Calculated properties

Ag2Pd3 [Fmmm] by PBEsol => average DOS within approximately ±0.4 eV of the Fermi level 0.940 states/eV per atom
LaAg5 [F-43m] by BEEF-vdW => average DOS within approximately ±0.4 eV of the Fermi level 0.526 states/eV per atom
In2SiS3 [P-1], nanosheet, 2 monolayers by HSE06 => conduction band minimum below the vacuum level 2.69 eV
Be17Hf2 [R-3m], neutral vacant Be site (Va_{Be}) (10-fold site), beryllium-rich, 38 atoms/cell by PBEsol => defect formation energy 1.95 eV
RbCaSb, thin film exposing the (100) face, around 11 angstroms thick, outermost calcium swapped out for magnesium by PBEsol => conduction band minimum below the vacuum level 2.81 eV
SnB2O3F2 [P31m], nanosheet, 2 monolayers by rVV10 => calculated band gap 0.00 eV [lab value: bulk SnB2O3F2 (P31m): band gap 5.1 eV (powder, UV-vis reflectance)]
Ti2Sn [P63/mmc], substitutional Sb impurity at the Sn site (Sb_{Sn}), dopant: Sb, 6.25% by PBEsol => average DOS within approximately ±0.4 eV of the Fermi level 0.931 states/eV per atom
In4AsSb3 [I-42m], neutral vacant As site (Va_{As}), relative to the pure elements, supercell of 32 atoms by SevenNet-l3i5 (machine-learned potential) => defect formation energy 1.92 eV